CdZn3O4 (space group P3m1, no. 156) by HSE06 => calculated band-gap energy 1.70 eV; vs lab value: CdZn3O4 (alloy, P63mc): band gap 2.46 eV (film, near-band-edge luminescence)
Li2ZnNb4O12 (space group P1) by DD-r²SCANH with spin-orbit coupling => calculated band-gap energy 5.12 eV
NdTeF (space group P4/nmm, no. 129) by DD-r²SCANH (remark: 4f levels left out) => calculated band-gap energy 1.39 eV
Cd2SeS (space group P3m1, no. 156) by HSE06+D3 => calculated band-gap energy 1.78 eV
SrVSe3 (space group P21) by r²SCAN => calculated band-gap energy 0.29 eV
spinel zinc gallium oxide (space group Fd-3m, no. 227) by HSE06 => calculated band-gap energy 4.36 eV
RbMoSbO6 (space group Imma, no. 74) by DD-RSH-CAM with spin-orbit coupling => calculated band-gap energy 4.55 eV
BaPd2SbAs (space group I4/mmm, no. 139) by r²SCAN => calculated band-gap energy 0.00 eV
Sr4Nb2O9 (space group P-3c1, no. 165) by HSE06 => calculated band-gap energy 5.41 eV
Sc3SbTe3 (space group Pm-3m, no. 221) by r²SCAN => calculated band-gap energy 0.00 eV
Sr2InTaO6 (space group P2_1/c, no. 14) by HSE06 => calculated band-gap energy 5.87 eV; vs lab value: band gap 3.84 eV (powder, diffuse reflectance)
ScTiN2 (space group C2/m, no. 12) by r²SCAN => calculated band-gap energy 0.00 eV
shandite-type Pd3Pb2S2 by r²SCAN+rVV10 => calculated band-gap energy 0.00 eV
trisodium thioantimonite (Na3SbS3) (space group P2_13, no. 198) by r²SCAN+rVV10 => calculated band-gap energy 2.74 eV
LaZnAl3 (space group I4mm, no. 107) by r²SCAN => calculated band-gap energy 0.00 eV
Ho4Rh7Ge6 (space group Im-3m, no. 229) by r²SCAN (remark: 4f levels left out) => calculated band-gap energy 0.00 eV
ZnInAsSe (space group R3m, no. 160) by DD-r²SCANH with spin-orbit coupling => calculated band-gap energy 1.06 eV
Zn2TeS (space group I-42d, no. 122) by DD-RSH-CAM with spin-orbit coupling => calculated band-gap energy 2.91 eV; vs lab value: ZnS0.5Te0.5 (alloy): band gap 2.36 eV
Bi8S3 (space group R-3m) by r²SCAN => calculated band-gap energy 0.00 eV
spinel-type beryllium phosphorus nitride by DD-RSH-CAM => calculated band-gap energy 5.75 eV
CuAuTe2Se2 (space group P2/c, no. 13) by HSE06 => calculated band-gap energy 0.18 eV
CuZn2InSe4 (space group I-42m, no. 121) by r²SCAN => calculated band-gap energy 0.71 eV
quadruple perovskite LaCu3Cr4O12 by r²SCAN+U => calculated band-gap energy 0.65 eV
Ga4TeSe3 (space group P63mc) by HSE06 => calculated band-gap energy 1.44 eV
PbGeO3 (space group R-3) by HSE06 => calculated band-gap energy 3.85 eV; vs lab value: PbGeO3 (phase not stated): optical gap 3.94 eV (powder, nanostructure, flower-like microstructures of nanorods 100-300 nm wide, optical absorption edge)
Mg2HgZn2Se5 (space group C2, no. 5) by HSE06 => calculated band-gap energy 2.29 eV
LuZn3P3 (space group P63/mmc) by HSE06 => calculated band-gap energy 0.91 eV
AsCl2F (space group Pnma, no. 62) by r²SCAN => calculated band-gap energy 4.69 eV
stannite Cu2HgSnS4 by r²SCAN => calculated band-gap energy 0.00 eV; vs lab value: band gap 0.83 eV (powder, UV/Vis/NIR diffuse reflectance)
ScPO4 (space group Cmcm) by r²SCAN+U => calculated band-gap energy 4.00 eV; vs lab value: ScPO4 (I41/amd): band gap 7.2 eV
BaBiAs2 (space group C2/m) by r²SCAN+rVV10 => calculated band-gap energy 0.00 eV
MgZnSnO4 (space group Imma, no. 74) by HSE06 => calculated band-gap energy 3.98 eV